DFT results

* CsRbPtCl4Br2 (I-4m2): DFT (r2SCAN) volume 31 Å³ per atom
* C₅₂H₃₂N₆ (P1̄): HSE06+D3 calculated band gap 2.4 eV
* LiBiO₂ (P2₁/m): rev-vdW-DF2 formation energy -1.6 eV per atom
* FeNi (R3̄m): DFT (r2SCAN) magnetic moment 1.7 μB per atom; vs lab value: Fe0.5Ni0.5 (alloy, Fm-3m): saturation moment per atom 1.69 μB (experimental value quoted from Swartzendruber et al.)
* HfPdFeGa (F4̄3m): DFT-PBEsol (remark: not the ground state; without LO-TO splitting) highest zone-center phonon 185 cm⁻¹
* Sc2MnAgC (P4/mmm), +1.5% shear strain between [001] and [110]: revTPSS calculated band gap 0.0 eV
* TaPt₃Se₈ (C2/m), uniaxial strain ∥ [001]: +1.6%, transverse dimensions constant: rVV10 density of states within about 0.4 eV of the Fermi level 0.350 states/eV per atom, energy relative to the unstrained cell 2.243 meV/atom, uniaxial stress, positive in tension 1.856 GPa
* ordered Ga₀.₈Al₀.₂As₀.₂P₀.₈ (Imm2), under +2.25% shear between [100] and [010]: DFT (r2SCAN) hole mass (harmonic mean over directions) 0.250 m_e, energy relative to the unstrained cell 1.251 meV/atom, shear stress 0.865 GPa
* copper(II) metaarsenite (CuAs₂O₄) (P4₂/mbc), +0.75% isotropic strain within the (110) plane: r2SCAN+D3(BJ) lattice constant a 8.563 Å, lattice constant c 5.575 Å, density 4.507 g/cm³, mean distance to the nearest neighbour 1.812 Å, shortest distance from As to its first shell of neighbours 1.770 Å, longest distance from As to its first shell of neighbours 1.831 Å; vs lab value: unstrained CuAs2O4 (trippkeite, P42/mbc): a = 8.57 Å (X-ray powder diffraction), density 4.49 g/cm³ (single crystal)
* Ag₄Mg₅Tl (P4/mmm), +4.5% isotropic strain within the (001) plane: DFT-PBEsol volume 19 Å³ per atom
* Ir3B2 (Imma), -1% uniaxial strain along [001]: DFT (r2SCAN) density of states within about 0.2 eV of the Fermi level 0.337 states/eV per atom, energy relative to the unstrained cell 1.770 meV/atom, uniaxial stress, positive in tension -4.623 GPa
* silver aluminium selenide (AgAlSe₂) (P4̄m2), -3% isotropic strain within the (001) plane: DFT-PBEsol onset of strong absorption (10 per μm) 2.698 eV, reflectance at 589 nm 26.27 %, refractive index at 589 nm 3.070, extinction coefficient at 589 nm 0.301, refractive index at 193 nm 2.137, extinction coefficient at 193 nm 2.080; vs lab value: unstrained AgAlSe2 (chalcopyrite, I-42d): refractive index 2.47
* Zr4NiPtGe2Si2 (Cm): DFT (r2SCAN) volume 17 Å³ per atom
* CdHg4Se5 (I-4), -4.5% biaxial strain in the (001) plane, other dimensions held: PBEsol+D3(BJ) calculated band gap 0.0 eV
* HfCu₄Cd (F4̄3m): DFT (r2SCAN) bulk modulus 148 GPa
* KVS₂O₈ (C2/m): SCAN (remark: doubtful: it includes the strain energy of another functional's geometry) formation energy -2.0 eV per atom
* ordered In₀.₂₅Al₀.₇₅P (Amm2), (100) plane strained biaxially by +2%, remaining dimensions unchanged: GW (G0W0 from LDA) calculated band gap 2.0 eV
* CaAgO₂ (P4/mmm): DFT (r2SCAN) density 5.733 g/cm³, mean distance to the nearest neighbour 2.332 Å, lattice constant a 3.343 Å, lattice constant c 4.663 Å, mean distance from the O site to its 6 nearest neighbours 2.353 Å
* SrAg₂SnS₄ (I222), -2.4% strain applied along the [010] axis: N12-SX calculated band gap 1.1 eV
* Ba₂LaTaO₆ (P2₁/c), +2.4% isotropic strain within the (010) plane: hybrid DFT (HSE06) calculated band gap 5.0 eV
* C₄H₁₄F₂CoN₂O₆ (P2₁/c): DFT-PBEsol volume 8 Å³ per atom
* Cs₃NbO₄ (I4̄2m): SevenNet-l3i5 (machine-learned potential) elastic constant C44 7.13 GPa, Poisson's ratio (Hill average) 0.387, longitudinal speed of sound in a polycrystal 3.073 km/s, transverse speed of sound in a polycrystal 1.319 km/s, elastic Debye temperature 145.7 K
* ordered CuInS₁.₅Te₀.₅ (C2), under an applied pressure of 1 GPa: DFT (LDA) calculated band gap 0.2 eV
* Mn5ZnGa4 (P4/mmm), +1.6% biaxial strain in the (001) plane: SevenNet-0 (machine-learned potential) energy relative to the unstrained cell 2.111 meV/atom, mean in-plane stress, positive in tension 1.539 GPa